Simulation summary

Task: estimate the MS2 result for ZrPt (space group Cmcm).
Answer: enthalpy of formation -1.12 eV/atom
Experiment gives ZrPt (Cmcm) a formation enthalpy of -190 kJ/mol, or -0.99 eV/atom.

Q: What does HSE06 give for rhombohedral CsGeBr₃ (structure relaxed with r2SCAN+rVV10)?
A: The computed smallest valence-to-conduction band separation at the same k-point is 1.53 eV.

Task: estimate the DD-r2SCANH result for CoSb₃ skutterudite (geometry optimized with r2SCAN).
Answer: computed smallest valence-to-conduction band separation at the same k-point 0.58 eV
When CoSb3 (Im-3) is measured, the band gap is 0.23 eV (skutterudite).

Task: estimate the MS2 result for NaCl-type UN.
Answer: atomic volume 13.9 Å³ per atom
Experiment gives it a volume of 14.56 Å³/atom (diffraction).

Task: estimate the LAK result for Tl2SeO4 (space group Pnma).
Answer: length of lattice vector a 8.076 angstrom, b-axis length 6.085 angstrom and c-axis length 11.074 angstrom
In experiments on Tl2SeO4 (Pnma), a = 7.939, b = 6.084, c = 10.965 Å (diffraction, on the paper's own axes).

Q: What does HSEsol give for fluorite-type PbF₂?
A: The characteristic Debye temperature Θ is 235 K.
In the lab, it shows a Debye temperature of 218.8 K (fluorite, single crystal, 298 K, from elastic constants, from Hill average velocities, resonance).

Q: What does PBE give for cubic EuOs₄Sb₁₂ (space group Im-3)?
A: The spin magnetic moment μ_S on the europium atom is 6.81 Bohr magnetons and the spin magnetic moment μ_S on the osmium atom is 0.08 Bohr magnetons.

Q: What does PBEsol give for chalcopyrite CuInSe₂ (space group I-42d)?
A: The B_0 is 63 GPa.
In experiments on it, the bulk modulus is 75 GPa.